Computed values

At the PET-OMat-S (machine-learned potential) level, NiFe (P4/mmm, no. 123) ([001]–[110] shear strain: +4.5%) shows an E$_{strain}$ of 5.721 meV/atom and a shear stress component of 3.640 GPa.
According to DFT-PBE, MgZnO$_{2}$ (R3m, no. 160) (at 8 gigapascals) has an electron effective mass of 0.25 m_0.
At the DFT-PBEsol level, Ru2Cu (Fm-3m) shows a lowest optical phonon frequency at Γ (imaginary shown as negative) of 96.42 1/cm.
According to DFT-PBE, NbW$_{6}$ (C2/m, no. 12) ((001) plane strained biaxially by +3%) has a volume per atom of 17 Å³ per atom.
At the DFT (LDA) level, a sheet of NbSSe (in-plane strain: +3%, biaxial) shows a mean density of states in a window of roughly ±0.2 eV centred on E$_{F}$ of 0.975 states/eV per atom.
According to DFT-PBE, TaTiSiGe (Pm, no. 6) has a mean density of states in a window of roughly ±0.2 eV centred on E$_{F}$ of 0.524 states/eV per atom.
At the PET-MAD-S 1.6 (machine-learned potential) level, ScNbGa$_{2}$Sb$_{2}$ (Amm2, no. 38) ((001) plane strained biaxially by +1.6%) shows a volume per atom of 20 Å³ per atom.
At the MS2 level, TaPtSi (F$\bar{4}$3m, no. 216) (same cell size and shape as TaNiSi) shows a mean density of states in a window of roughly ±0.2 eV centred on E$_{F}$ of 0.930 states/eV per atom and an average electron speed at the Fermi level of 3.335 10⁵ m/s.
At the DFT (LDA) level, NbMo$_{5}$ (Cmmm, no. 65) (ε$_{biax}$ = +2% in the (001) plane, all other strains zero) shows a mean density of states in a window of roughly ±0.2 eV centred on E$_{F}$ of 0.559 states/eV per atom.
At the DFT-PBE level, Hf2V (P-3m1) (-2% biaxial strain in the (0001) plane) shows a strain perpendicular to the (0001) plane of 1.684 %.
At the DFT (LDA) level, MnCl$_{2}$ (P$\bar{3}$m1, no. 164) (remark: not the ground state) shows a largest atomic spin magnetic moment of 4.448 Bohr magnetons and an energy relative to the R$\bar{3}$m phase of -1.04 meV/atom.
According to DFT-r2SCAN, Sn$_{2}$PbSi (R3m, no. 160) (uniaxial strain ε = +1% along [0001]) has a mean density of states in a window of roughly ±0.2 eV centred on E$_{F}$ of 0.095 states/eV per atom, an E$_{strain}$ of 0.806 meV/atom and a stress along the uniaxial loading direction (positive for tension) of 0.784 GPa.
According to DFT-PBE, InSc$_{3}$O$_{6}$ (Cm, no. 8) has a density of 4.520 g/cm³, an average nearest-neighbor distance of 2.060 angstrom, a lattice parameter a of 12.03 angstrom, a unit cell dimension b of 3.213 angstrom, a cell length c of 6.860 angstrom and a β (conventional cell) of 106.7 deg.
According to DFT-PBEsol, Al2B3N5 (R3m) (+1.5% uniaxial strain along [0001]) has a volume per atom of 8 Å³ per atom.
At the DFT-PBEsol level, YGaN2 (P3m1) shows a volume per atom of 15 Å³ per atom.
According to rigid-ion Morse (force field), ZrTi$_{3}$O$_{8}$ (P$\bar{4}$m2, no. 115) ((110) plane strained biaxially by -1.2%) has an E$_{strain}$ of 3.091 meV/atom and an average of the two in-plane principal stresses (tension taken as positive) of -3.401 GPa.
At the DFT-PBEsol level, SrHfO$_{2}$ (R3m, no. 160) (remark: doubtful) shows an electron effective mass of 0.89 m_0.
At the DFT-PBEsol level, Ga6NP5 (C222) shows an enthalpy of formation of -0.4 eV/atom.
At the DFT-r2SCAN level, Ga$_{2}$Al$_{4}$SbAs$_{5}$ (P3m1, no. 156) shows a harmonic average of the effective mass of holes over crystal directions of 0.274 m_0.
At the PET-MAD-S 1.6 (machine-learned potential) level, NaBaGaF$_{6}$ (P312, no. 149) shows a volume per atom of 16 Å³ per atom.
According to PET-OMat-S (machine-learned potential), CaAl2Si2 (P-3m1) has a volume per atom of 21 Å³ per atom. Experimentally, it has a volume of 21.11 Å³/atom (diffraction).
At the DFT-r2SCAN level, hcp Cs shows a volume per atom of 124 Å³ per atom. In experiments on Cs (Im-3m), the volume is 110.45 Å³/atom (5 K, diffraction).
At the DFT-PBEsol level, Mg$_{3}$SeTe$_{2}$ (P3m1, no. 156) shows a Θ$_{D}$ (elastic) of 197.7 K.
According to DFT-PBEsol, Re (P6$_{3}$/mmc, no. 194) has a lowest optical phonon frequency at Γ (imaginary shown as negative) of 86.51 1/cm.